DFT results

- Ba2BiTaO6 [Pmm2], +1% uniaxial strain along [001]: GLLB-SC calculated direct band gap 3.848 eV; vs measured: Ba2BiTaO6 (R-3): band gap 3.2 eV (film, 40 nm, optical absorption)